Calculated properties

| formula | symmetry | theory | result | measured |
|---|---|---|---|---|
| LiBa2AgAs2 | P-6m2, No. 187 | a fit to the RPA's screening (on r²SCAN's bands) | inverse screening radius 1.19 Å⁻¹ | - |
| NaAgFe2O4 | P21, No. 4 | r²SCAN+U | E_form -1.44 eV per atom | - |
| Na2ZnSe2 | Ibam, No. 72 | r²SCAN+rVV10 | mean atomic volume 23.1 Å³/atom | - |
| SrEu3O4 | Pm-3m, No. 221 | r2SCAN meta-GGA | shear modulus G 65 GPa; Young's modulus 160 GPa | - |
| Na2Fe(O2)(PO4) | P-1 | r²SCAN+U | E_form -1.93 eV per atom | - |
| Pb2SiO4 (lead orthosilicate) | C2, No. 5 | r²SCAN+rVV10 | E_form -2.01 eV per atom | Pb2SiO4 (phase not stated): formation enthalpy = -1363.1 kJ/mol (298 K) |
| TiCuSi2 | P4/nmm, No. 129 | r2SCAN meta-GGA | crystal density 5.12 g/cc; cohesive energy (E_coh) 4.91 eV per atom; density of states at the Fermi level 0.47 per eV per atom | - |
| CdPbPo2 | P212121, No. 19 | r²SCAN+rVV10 | crystal density 8.71 g/cc; formation energy ΔEcp relative to the most competing phases 58 meV per atom | - |
| Sc4Ti4V3Ir5 | P-43m, No. 215 | DFT (PBE) | mean atomic volume 16.2 Å³/atom | - |
| Zr2RhH2 | I4/mmm, No. 139 | r2SCAN meta-GGA | magnetic moment 0.00 μ_B/atom | - |
| LuAuBe | P63/mmc, No. 194 | r2SCAN meta-GGA | bulk elastic modulus 101 GPa | - |
| RbMnF4 | P4/mbm | r²SCAN+U | maximum magnetic moment on an individual atom 3.31 μ_B; magnetisation μ0M 0.48 T; energy of the lowest non-ferromagnetic order relative to the ferromagnetic state 0.0 meV per magnetic atom | RbMnF4 (P21/c): ordered moment = 2.97 μB (for Mn, 1.5 K, neutron powder diffraction) |